Computed values

## SrSnZr2O6 [Pmm2]
WC results
calculated energy band gap: 2.9 eV

## V2S5 [No. 139], pressurized to 1.5 GPa
PBE results
D_calc: 2.187 g/cm³
mean nearest-neighbour distance: 2.185 angstrom
minimum nearest-neighbour distance for V: 2.130 angstrom
lab value: V2S5 (phase not stated) at ambient pressure: density = 3 g/cm³ (specific gravity)

## normal spinel CoGa2O4
PBEsol results
largest atomic spin magnetic moment: 2.445 Bohr magnetons

## rock-salt TbN, ε_[111] = +1.6%, uniaxial
PBE results
average volume per atom: 15 Å³ per atom
lab value: unstrained TbN (Fm-3m): volume = 15.01 Å³/atom (diffraction)

## Ba2SrZr2SnO9 [No. 156], pressurized to 4 GPa
PET-OMat-S+D3(BJ) (machine-learned potential) results
average volume per atom: 14 Å³ per atom

## HfGe2SiO8 [No. 65], ε_[010] = +1.2%, uniaxial
MACE-MPA-0+D3(BJ) (machine-learned potential) results
average volume per atom: 10 Å³ per atom

## Mg2Zn2S3Se [P1], Cm order with 50% unlike pairs
PET-OMat-S (machine-learned potential) results
energy difference ΔE with respect to the Cm arrangement having 58% dissimilar-atom pairs: -1.978 meV/atom

## Cu2InAlO4 [No. 164], ε_[1-100] = +2.4%, uniaxial
RPBE results
calculated energy band gap: 0.6 eV

## SiO2 [No. 1], -1.2% (001) biaxial strain
non-SCC DFTB (tight binding) results
elastic strain energy: 0.804 meV/atom
mean in-plane normal stress in the tension-positive convention: -0.638 GPa

## Ga3Al4P7 [No. 160], R3m-ordered, unlike-pair fraction 14%
HSE06 results
calculated smallest direct gap: 2.743 eV

## Mn2AlC2 [No. 65]
PBE results
DOS near E_F (about ±0.2 eV): 0.680 states/eV per atom
DOS spin polarization near E_F: -5.31 %
largest atomic spin magnetic moment: 0.393 Bohr magnetons

## Ag2CuAl [No. 10]
r2SCAN results
average volume per atom: 15 Å³ per atom

## Cu3AsP2Cl2 [No. 42]
PET-OMAD-S (machine-learned potential) results
average volume per atom: 19 Å³ per atom

## AlTaTe4 [No. 187]
LDA results
DOS near E_F (about ±0.4 eV): 0.674 states/eV per atom

## baddeleyite-type NbNO [P21/c], -1.5% biaxial strain in the (001) plane
PBEsol results
longest Nb–X distance (X = first-shell neighbor): 2.170 angstrom
relative change in the (001) interplanar spacing: 1.217 %

## Mo2WN3 [No. 187]
PET-OMat-S (machine-learned potential) results
average volume per atom: 10 Å³ per atom